Calculated properties

## NaAuTe$_4$ in P2/c, no. 13
PBEsol0 results
calculated band gap: 1.56 eV

## ordered Sn$_{0.5}$Ge$_{0.5}$Se in R$\bar{3}$m, no. 166, (0001) in-plane biaxial strain of +1%, no out-of-plane cell relaxation
HSEsol results
remark: doubtful: the step to a band edge, which was taken from another method's bands, may not hold here
calculated band gap: 0.00 eV

## CdPbRb$_2$I$_6$ in P4/mmm, no. 123
HSE results
calculated band gap: 0.87 eV

## ordered Al$_{0.5}$Ga$_{0.5}$P$_{0.75}$As$_{0.25}$ in Pm, no. 6, under an applied pressure of 0.5 GPa
GLLB-SC results
calculated band gap: 2.07 eV

## Sc$_2$YLaO$_6$ in R32, no. 155, under an applied pressure of 2 GPa
GGA-PBE results
calculated band gap: 3.98 eV

## ordered Ga$_{0.5}$Al$_{0.5}$Sb in P3m1, no. 156
LDA results
calculated band gap: 0.23 eV

## MnPtSb in P4/nmm
LDA results
calculated band gap: 0.00 eV

## ordered InP$_{0.25}$As$_{0.25}$Sb$_{0.5}$ in R3m, no. 160, under +1.5% shear between [1$\bar{1}$00] and [0001]
LDA results
calculated band gap: 0.00 eV

## wurtzite InAs in P6$_3$mc, no. 186
PBE0 results
calculated band gap: 1.07 eV
measured: InAs (wurtzite, P63mc): band gap = 0.44 eV (nanostructure, 300 K, polarized photocurrent spectroscopy)

## Rh$_2$Ru$_3$ in C2/m, no. 12, under +2.25% shear between [001] and [010]
GGA-PBE results
calculated band gap: 0.00 eV

## zinc-blende AlAs
GW (G0W0 from PBE) results
calculated band gap: 2.05 eV
measured: band gap = 2.13 eV (indirect)

## InGa3Al3P7 in Cm
HSE06@PBE results
calculated band gap: 2.18 eV

## Mo$_2$W in C2/m, no. 12, biaxially strained by -2% in the (001) plane
RPBE results
calculated band gap: 0.00 eV

## Al4TeSe2S in P3m1, +1.5% shear strain between [1-100] and [0001]
PBE+D3(BJ) results
calculated band gap: 0.62 eV

## SnZrSe$_4$, isolated sheet, uniaxial ΔL/L$_0$ = +1.2% along the in-plane direction orthogonal to a shortest lattice vector
GGA-PBEsol results
calculated band gap: 0.00 eV

## AlBiO$_3$ in Pmm2, no. 25, under an applied pressure of 12 GPa
LAK results
calculated band gap: 0.00 eV

## SnMgSe$_2$ in Pmn2$_1$, no. 31
HSE06@PBE results
remark: doubtful: the cell's symmetry or starting geometry may have kept it from a lower structure
calculated band gap: 1.22 eV

## ordered Hf$_{0.5}$Zr$_{0.5}$O$_2$ in Pmmn, no. 59, +1% uniaxial deformation along [100], cell otherwise fixed
AM05 results
calculated band gap: 4.05 eV

## VBiO$_4$ in P$\bar{4}$m2, no. 115
r²SCAN results
calculated band gap: 0.00 eV

## BiAuCs$_2$I$_6$ in P4/mmm, no. 123
GGA-PBEsol results
calculated band gap: 0.00 eV

## VScSiGe in Pmc2$_1$, no. 26
SCAN results
calculated band gap: 0.00 eV

## MoNb in R$\bar{3}$m, no. 166
SCAN results
calculated band gap: 0.00 eV

## ordered ZnS$_{0.25}$Se$_{0.5}$Te$_{0.25}$ in Fmm2, no. 42
GGA-PBEsol results
calculated band gap: 1.12 eV

## AuPtCs$_2$O$_6$ in Fm$\bar{3}$m, no. 225
r²SCAN results
calculated band gap: 0.00 eV

## ordered Mg$_2$Ge$_{0.5}$Si$_{0.5}$O$_4$ in P3m1, no. 156, biaxially strained by +2.25% in the (10$\bar{1}$0) plane
WC results
calculated band gap: 3.66 eV

## ordered Si$_{0.25}$Ge$_{0.75}$O$_2$ in C2, no. 5, (010) in-plane biaxial strain of -2.4%, no out-of-plane cell relaxation
HSE06@PBE results
calculated band gap: 5.52 eV

## Ga$_2$STe$_2$, isolated sheet, fixed Sb$_2$STe$_2$ cell
GGA-PBE results
calculated band gap: 0.00 eV

## HfTe2I2, sheet
GGA-PBEsol results
calculated band gap: 1.06 eV

## TlGaSSe in P-6m2, +2% uniaxial strain along [1-100]
r²SCAN results
calculated band gap: 0.00 eV

## ordered Sn$_{0.5}$Si$_{0.5}$O$_2$ in Cmmm, no. 65, biaxially strained by -1% in the (001) plane
GGA-PBEsol results
calculated band gap: 2.31 eV

## ordered GeS$_{0.25}$Se$_{0.5}$Te$_{0.25}$ in Pm, no. 6, +4.5% strain applied along the [001] axis
rev-vdW-DF2 results
calculated band gap: 0.47 eV

## wurtzite InP in P63mc
HSE results
calculated band gap: 1.72 eV
measured: InP (P63mc): band gap = 1.42 eV (nanostructure, 300 K, photoluminescence)